Q: What does PET-OMAD-S (machine-learned potential) give for In3AlAs2P2 in Pmm2?
A: The atomic volume is 25.4 Å³ per atom.

Task: estimate the PET-OMat-S (machine-learned potential) result for monoclinic ordered ZnS₀.₂₅Te₀.₇₅ in Cm, #8.
Answer: atomic volume 27.0 Å³ per atom

Task: estimate the hybrid DFT (HSE06) result for trigonal Cd₃Zn₃S₂Se₄ in P3m1, #156 (+1.6% [1-100] uniaxial strain).
Answer: atomic volume 25.0 Å³ per atom

Q: What does DFT (LDA) give for Al2PSb in R3m (+1.2% biaxial strain in the (0001) plane)?
A: The atomic volume is 24.4 Å³ per atom.

Task: estimate the DFT (r2SCAN) result for trigonal strontium silver sulfide SrAg₂S₂ in P-3m1, #164.
Answer: atomic volume 22.3 Å³ per atom

Q: What does PET-MAD-S 1.6 (machine-learned potential) give for rhombohedral Ga₅N₃P₂ in R3m, #160?
A: The atomic volume is 14.6 Å³ per atom.

Task: estimate the r²SCAN+D3(BJ)-ATM result for tetragonal K₄OBrI in I4mm, #107.
Answer: atomic volume 32.2 Å³ per atom

Q: What does MS-B86bl give for Hg2AgInSe4 in I-42m?
A: The atomic volume is 29.2 Å³ per atom.

Task: estimate the MACE-MPA-0 (machine-learned potential) result for monoclinic W-Ti compound W₅Ti₃ in Pm, #6.
Answer: atomic volume 16.2 Å³ per atom

Task: estimate the r²SCAN+D3(BJ)-ATM result for monoclinic Ba₂ZnO₂Br₂ in C2/m, #12.
Answer: atomic volume 24.6 Å³ per atom

Task: estimate the DFT (PBEsol) result for AlGa3Sb3P in R3m.
Answer: atomic volume 26.4 Å³ per atom

Q: What does hybrid DFT (HSE06) give for TaMo5 in Cmmm (at 5 GPa)?
A: The atomic volume is 15.5 Å³ per atom.

Q: What does DFT (r2SCAN) give for monoclinic ordered Sr₀.₇₅Ca₀.₂₅SbN in Cm, #8?
A: The atomic volume is 23.3 Å³ per atom.

Task: estimate the hybrid DFT (HSE06) result for rhombohedral magnesium gadolinium oxide MgGd₃O in R-3m, #166.
Answer: atomic volume 23.5 Å³ per atom

Task: estimate the DFT (PBEsol) result for α-V₂O₅ (+1.5% (100) biaxial strain).
Answer: atomic volume 13.0 Å³ per atom
In the lab, unstrained V2O5 (Pmmn) shows a volume of 12.80 Å³/atom (292 K, diffraction).

Q: What does DFT (LDA) give for orthorhombic lead tin sulfide Pb₃SnS₄ in Amm2, #38 (+1.6% (001) biaxial strain)?
A: The atomic volume is 24.8 Å³ per atom.

Task: estimate the hybrid DFT (HSE06) result for monoclinic ordered LaP₀.₂₅As₀.₂₅Sb₀.₅ in P2/m, #10 (+0.5% [001] uniaxial strain).
Answer: atomic volume 31.6 Å³ per atom

Task: estimate the PET-OMAD-S (machine-learned potential) result for LaAu5 in P4/mmm.
Answer: atomic volume 19.8 Å³ per atom

Q: What does DFT (r2SCAN) give for TaTiPd2Cu2Al2 in P-4m2?
A: The atomic volume is 14.5 Å³ per atom.

Task: estimate the PET-OMAD-S (machine-learned potential) result for tetragonal magnesium aluminum selenide MgAl₂Se₄ in I-42m, #121 (+1.5% (001) biaxial strain).
Answer: atomic volume 25.0 Å³ per atom

Task: estimate the hybrid DFT (HSE06) result for trigonal ordered Ga₀.₇₅Al₀.₂₅P₀.₂₅As₀.₇₅ in P3m1, #156 (-2% (0001) biaxial strain).
Answer: atomic volume 21.6 Å³ per atom

Task: estimate the OFR2 result for cubic Ti-Nb-V compound TiNb₂V in F-43m, #216.
Answer: atomic volume 16.3 Å³ per atom

Task: estimate the HSE06+D3(BJ) result for rhombohedral zinc scandium aluminum sulfide Zn₃ScAlS₆ in R3m, #160.
Answer: atomic volume 19.6 Å³ per atom

Q: What does DFT (r2SCAN) give for ScAg2Sb in P4/mmm?
A: The atomic volume is 20.3 Å³ per atom.